First-principles data

Q: What does LDA give for Ti$_3$In (I4/mmm) (+1% uniaxial deformation along [001])?
A: The min. optical phonon freq. at Γ (imag. as negative) is 130.3 cm-1.

Task: estimate the r²SCAN+D3(BJ) result for Mg$_2$Al$_2$Te$_4$Se (P-3m1) (-0.5% uniaxial deformation along [1-100]).
Answer: min. optical phonon freq. at Γ (imag. as negative) 28.51 cm-1

Task: estimate the HSE06 result for ordered Ge$_{0.5}$Si$_{4.5}$C (Pmm2).
Answer: min. optical phonon freq. at Γ (imag. as negative) 87.28 cm-1

Task: estimate the MACE-MPA-0 (machine-learned potential) result for LaBiScAlO$_6$ (R3).
Answer: min. optical phonon freq. at Γ (imag. as negative) 84.20 cm-1

Q: What does r²SCAN+D3(BJ) give for Tl2Ga2S3Te (P3m1) (at 1 GPa)?
A: The min. optical phonon freq. at Γ (imag. as negative) is 20.25 cm-1.

Task: estimate the HSE06 result for Zr3V2Zn (P4/mmm) (on the lattice of Zr3Ti2Zn).
Answer: min. optical phonon freq. at Γ (imag. as negative) -46.64 cm-1

Task: estimate the AM05 result for gamma′-trinickel aluminide (Pm-3m) ((001) plane strained biaxially by +1.6%).
Answer: min. optical phonon freq. at Γ (imag. as negative) 203.1 cm-1

Task: estimate the r2SCAN result for Ru$_2$Si (Fm-3m) (8 GPa).
Answer: min. optical phonon freq. at Γ (imag. as negative) 208.6 cm-1

Q: What does PET-OMAD-S (machine-learned potential) give for Ti$_2$PdSi$_2$ (Immm)?
A: The min. optical phonon freq. at Γ (imag. as negative) is 127.3 cm-1.

Task: estimate the r2SCAN result for Mg$_2$As$_2$S$_4$BrCl (Cm) (using the Mg$_2$Sb$_2$S$_4$BrCl cell parameters).
Answer: min. optical phonon freq. at Γ (imag. as negative) 27.17 cm-1, ε$_∞$ (isotropic average) 6.144 and n$_∞$ (orientational average) 2.479

As measured, unstrained CdP2 (P43212) has a refractive index of 3.422 (single crystal, at 632.8 nm, in the basal plane, 293 K). As measured, unstrained CdP2 (tetragonal) has an electronic permittivity of 8.1 (single crystal, in the basal plane, 300 K, infrared reflectivity oscillator fit).
Task: estimate the r2SCAN result for cadmium diphosphide (CdP$_2$) (Pna2$_1$) (uniaxial ε_[010] = -1.5%, ε$_⊥$ = 0).
Answer: min. optical phonon freq. at Γ (imag. as negative) 57.38 cm-1, ε$_∞$ (isotropic average) 8.770 and n$_∞$ (orientational average) 2.961

Q: What does PBEsol give for ordered Cd$_{0.25}$Zn$_{0.75}$Te (P3m1)?
A: The min. optical phonon freq. at Γ (imag. as negative) is 28.11 cm-1, the lattice thermal conductivity at 300 K, averaged over x, y and z is 5.799 W/(m K), the 300 K lattice thermal conductivity (LTC) transverse to the c axis is 6.277 W/(m K), the κ$_{ph}$ ∥ c at 300 K is 4.844 W/(m K) and the average κ$_L$ at 300 K (isotopically pure) is 5.945 W/(m K).

Task: estimate the r2SCAN result for Ba3As2P4N8O6 (P-1) (+2.4% uniaxial strain along [001]).
Answer: min. optical phonon freq. at Γ (imag. as negative) 59.54 cm-1, ε$_∞$ (isotropic average) 3.701 and n$_∞$ (orientational average) 1.924

Q: What does MEAM (force field) give for Mg5Y (Cmmm) (+2.4% shear strain between [001] and [100])?
A: The min. optical phonon freq. at Γ (imag. as negative) is 110.8 cm-1.

Q: What does HSE06 give for Cd2La2Sb2N (I4/mmm)?
A: The min. optical phonon freq. at Γ (imag. as negative) is 42.89 cm-1.

Q: What does rev-vdW-DF2 give for delafossite LaCuO$_2$ ((0001) plane strained biaxially by +2.4%) (remark: doubtful: the differences between the cells may be largely numerical noise or rounding)?
A: The min. optical phonon freq. at Γ (imag. as negative) is 105.3 cm-1.